When AgInP<sub>2</sub>O<sub>6</sub> [C2] is calculated with PBE+D3(BJ), the lattice constant a is 5.330 Å, the lattice constant b is 9.210 Å, the lattice constant c is 5.622 Å, the density is 4.819 g/cm³, the mean distance to the nearest neighbour is 1.724 Å and the β of the conventional cell is 108.2 °.
We ran DFT-PBEsol on rutile TiO<sub>2</sub> [P4<sub>2</sub>/mnm] (+0.75% uniaxial strain along [001]) and found that its lattice constant a is 4.579 Å, its lattice constant c is 2.961 Å, its density is 4.271 g/cm³, its mean distance to the nearest neighbour is 1.948 Å, its shortest distance from O to its first shell of neighbours is 1.948 Å and its longest distance from O to its first shell of neighbours is 1.973 Å. In experiments on unstrained TiO2 (rutile, P42/mnm), a = 4.594 Å and the density is 4.25 g/cm³ (synthetic).
When rock-salt ZrC [Fm-3m] is calculated with DFT-PBEsol, the lattice constant a is 4.672 Å, the density is 6.725 g/cm³, the mean distance to the nearest neighbour is 2.336 Å, the shortest distance from C to its first shell of neighbours is 2.336 Å and the longest distance from C to its first shell of neighbours is 2.336 Å. Experimentally, it has a = 4.693 Å (fcc) and a density of 6.73 g/cm³ (cubic, 293 K).
We ran DFT-r2SCAN on WMo2N3 [Cmc21] (at 2.5 GPa) and found that its lattice constant a is 2.837 Å, its lattice constant b is 14.78 Å, its lattice constant c is 5.711 Å, its density is 11.59 g/cm³, its mean distance to the nearest neighbour is 2.162 Å and its shortest distance from N to its first shell of neighbours is 2.149 Å.
We ran rev-vdW-DF2 on Pb3SnO4 [Pm] (+1% biaxial strain in the (001) plane) and found that its lattice constant a is 5.629 Å, its lattice constant b is 4.722 Å, its lattice constant c is 5.885 Å, its density is 8.574 g/cm³, its mean distance to the nearest neighbour is 2.215 Å and its shortest distance from O to its first shell of neighbours is 2.105 Å.
When ordered CdSe<sub>0.5</sub>Te<sub>0.5</sub> [P3m1] (-1.5% biaxial strain in the (11-20) plane) is calculated with DFT (LDA), the lattice constant a is 4.368 Å, the lattice constant c is 7.098 Å, the density is 6.013 g/cm³, the mean distance to the nearest neighbour is 2.640 Å, the shortest distance from Te to its first shell of neighbours is 2.733 Å and the longest distance from Te to its first shell of neighbours is 2.768 Å.
When MgZnW2O8 [P2] (-1% uniaxial strain along [001]) is calculated with DFT-PBEsol, the lattice constant a is 4.699 Å, the lattice constant b is 5.716 Å, the lattice constant c is 4.881 Å, the density is 7.415 g/cm³, the mean distance to the nearest neighbour is 1.878 Å and the shortest distance from Mg to its first shell of neighbours is 2.053 Å.
We ran DFT-PBEsol on CoTi2 [Fm-3m] and found that its lattice constant a is 5.713 Å, its density is 5.510 g/cm³ and its mean distance to the nearest neighbour is 2.474 Å.
When MnInZn<sub>3</sub>O<sub>6</sub> [Cm] is calculated with PBE+U, the lattice constant a is 5.832 Å, the lattice constant b is 3.396 Å, the lattice constant c is 13.90 Å and the β of the conventional cell is 98.00 °.
When Al<sub>3</sub>VO<sub>6</sub> [R3] (-2% biaxial strain in the (0001) plane) is calculated with DFT-PBE, the lattice constant a is 4.790 Å, the lattice constant c is 13.48 Å, the density is 4.239 g/cm³, the mean distance to the nearest neighbour is 1.868 Å, the shortest distance from O to its first shell of neighbours is 1.842 Å and the longest distance from O to its first shell of neighbours is 2.061 Å.
When SnTiPbSrO<sub>6</sub> [Pmm2] (+1.5% biaxial strain in the (001) plane) is calculated with DFT (LDA), the lattice constant a is 5.640 Å, the lattice constant b is 5.650 Å, the lattice constant c is 3.992 Å, the density is 7.276 g/cm³, the mean distance to the nearest neighbour is 2.056 Å and the shortest distance from Sr to its first shell of neighbours is 2.657 Å.
When Mn<sub>2</sub>CuAuAs<sub>2</sub> [P-4m2] is calculated with DFT-PBE, the lattice constant a is 3.611 Å, the lattice constant c is 7.497 Å, the density is 8.837 g/cm³ and the mean distance to the nearest neighbour is 2.572 Å.